Simulation summary

We ran HSE06 on rhombohedral BSiAsN4 in R3 and found that its calculated energy gap is 5.44 eV. When cubic MgPd2Ga in Fm-3m is calculated with WC, the heat of formation is -0.72 eV atom⁻¹. We ran LDA on hexagonal TiTaAlC in P63mc and found that its electronic density of states near the Fermi level (within about 0.2 eV) is 0.329 states/eV per atom. When rhombohedral BaCoF6 in R-3m is calculated with mBEEF, the largest on-site spin moment is 3.400 μ_B. We ran LDA on monoclinic In3GaAlN5 in Cm and found that its atomic volume is 13.3 Å3/atom. We ran MACE-MPA-0 (machine-learned potential) on trigonal GaAl5N5P in P3m1 (under biaxial strain of +3% in the (0001) plane) and found that its atomic volume is 12.4 Å3/atom. We ran HSE06 on rhombohedral Zn3S2Se in R3m ((0001) biaxial strain, ε∥ = +4.5%, ε⊥ = 0) and found that its calculated energy gap is 2.50 eV. We ran SevenNet-l3i5 (machine-learned potential) on tetragonal Ag2MnSnSe4 in I-42m (using the Ag2CdSnSe4 cell parameters) (remark: without LO-TO splitting) and found that its highest optical phonon frequency at Γ is 193 1/cm. When ScGeSe3 in Cmc21 (+0.5% biaxial strain in the (010) plane) is calculated with rVV10 (remark: without LO-TO splitting), the highest optical phonon frequency at Γ is 255 1/cm. We ran PBEsol on In2PSb in C2/m and found that its heat of formation is -0.01 eV atom⁻¹. When Cu2SnS3 in Cc (at 9 GPa) is calculated with HISS, the atomic volume is 18.2 Å3/atom. When Cu2SnS3 (Cc) at ambient pressure is measured, the volume is 20.06 Å³/atom (293 K, diffraction). We ran HSE12 on rhombohedral Ba3PtAu2As3 in R32 and found that its incompressibility is 62 GPa. We ran PET-MAD-S 1.6+D3(BJ) (machine-learned potential) on 1T-HfSe2 in P-3m1 (+1.6% uniaxial strain along [1-100], other dimensions held) and found that its strain energy is 2.247 meV per atom and its uniaxial tensile stress (negative in compression) is 1.778 GPa. We ran SevenNet-0 (machine-learned potential) on rhombohedral CdZn3S3Se in R3m and found that its VRH shear modulus G is 23.16 GPa, its VRH Young's modulus is 61.76 GPa, its second-order elastic constant C11 is 97.27 GPa, its second-order elastic constant C12 is 44.79 GPa, its second-order elastic constant C13 is 40.73 GPa and its second-order elastic constant C33 is 109.8 GPa. We ran PBEsol on rhombohedral Sr2Pd3In in R-3m (remark: without LO-TO splitting) and found that its highest optical phonon frequency at Γ is 210 1/cm. We ran r2SCAN on monoclinic YInGe2O7 in C2 and found that its atomic volume is 13.4 Å3/atom.